GGA-PBEsol run on ordered Ge0.25Si0.75O2 (space group P2/m), +1% uniaxial strain along [100] finished: longest distance from Si to its first shell of neighbours = 1.820 Å, mean transverse strain = -0.289 %
SevenNet-l3i5 (machine-learned potential) run on ZrTa2NbN4 (space group Cmmm) finished: shear modulus (Hill average) = 64.15 GPa, Young's modulus (Hill average) = 179.9 GPa, Poisson's ratio (Hill average) = 0.402, longitudinal speed of sound in a polycrystal = 5.923 km/s, transverse speed of sound in a polycrystal = 2.393 km/s, elastic Debye temperature = 361.1 K
Stillinger-Weber (force field) run on CdHgSTe (space group Pmm2), -0.5% biaxial strain in the (001) plane finished: volume = 28.9 Å³/atom
r²SCAN run on LiF (space group Fm-3m) finished: computed smallest direct gap = 10.06 eV [experiment: band gap 14.0 eV (approximate value)]
LDA (VWN) run on Co5Pd2 (space group C2/m) finished: magnetic moment = 1.28 μB/atom
LAK run on FeCoB2 (space group Pmn2_1), +1.5% biaxial strain in the (010) plane finished: magnetic moment = 0.73 μB/atom
LDA run on RuCoNi2 (space group R3m) finished: magnetic moment = 0.46 μB/atom
GGA-PBEsol run on NaBiS2 (space group I41/amd), +1% biaxial strain in the (001) plane finished: strain normal to the (001) plane = -0.399 %
GGA-PBEsol run on TiS2 (space group P4_2/nmc), at 4 GPa finished: volume = 16.9 Å³/atom [experiment: TiS2 (C2/m) at ambient pressure: volume 39.12 Å³/atom (diffraction)]
LDA run on ordered MoS1.5Se0.5, two-dimensional crystal (remark: doubtful) finished: ionization potential = 5.80 eV
GGA-PBE run on beta-Si3N4, started as P63/m finished: density = 3.130 g/cm³, mean distance to the nearest neighbour = 1.745 Å, lattice constant a = 7.664 Å, lattice constant c = 2.926 Å, shortest distance from Si to another atom = 1.743 Å [experiment: density 3.2 g/cm³ (ceramic, hot-pressed, >95% Si3N4), a = 7.608, c = 2.911 Å (β)]
GGA-PBE run on TiTaO4 (space group P-4m2) finished: density = 7.697 g/cm³, mean distance to the nearest neighbour = 1.982 Å, lattice constant a = 3.492 Å, lattice constant c = 5.179 Å, mean distance from the Ti site to its 4 nearest neighbours = 1.996 Å
r²SCAN+D3(BJ) run on NaSr2SiBr (space group P4mm) finished: density of states within about 0.2 eV of the Fermi level = 0.126 states/eV per atom
GGA-PBE run on BaSrZr2S6 (space group P-6m2) finished: volume = 25.6 Å³/atom
GFN1-xTB (tight binding) run on ordered Sn0.125Si0.875C (space group R3m), +3.6% shear strain between [0001] and [1-100] finished: electron effective mass = 0.90 m_e
PET-OMat-S (machine-learned potential) run on Ta2CuAl (space group Pmmm) finished: volume = 15.9 Å³/atom